First-principles data

At the MACE-MPA-0 (machine-learned potential) level, MgZnSSe (P3m1) ((0001) plane strained biaxially by +1%) shows a mean atomic volume of 23.9 Å3/atom.
At the MACE-MPA-0+D3(BJ) (machine-learned potential) level, GaAl2N3 (P63mc) shows a mean atomic volume of 10.8 Å3/atom.
According to EAM (force field), CoCuAl2 (R3m) (remark: doubtful: it relaxed to a cell whose proportions differ from the given one's by over 8%) has a minimum optical phonon frequency ω_min at the Γ point (imaginary modes negative) of 89.16 cm⁻¹.
According to rev-vdW-DF2, hexagonal Ge2Sb2Te5 (P-3m1) (remark: doubtful: the gap is so narrow that the bands may be inverted) has an electron effective mass of 0.11 m₀.
At the r2SCAN+D4 level, BiOBr (Pnma) (+2.25% biaxial strain in the (001) plane) shows a harmonic mean of the directional hole effective masses of 1.127 m₀.
According to r2SCAN, Zr4Al2SbP (Pm) (+3% biaxial strain in (001), no Poisson relaxation) has an average DOS within approximately ±0.2 eV of the Fermi level of 0.316 states/eV per atom.
At the SevenNet-0 (machine-learned potential) level, cubic yttrium sesquioxide (external pressure of 12 GPa) shows a mean atomic volume of 14.2 Å3/atom. As measured, Y2O3 (Ia-3) at ambient pressure has a volume of 14.87 Å³/atom (diffraction).
According to MACE-MPA-0 (machine-learned potential), Nb2Pt3Co3 (P-4m2) has a mean atomic volume of 14.2 Å3/atom.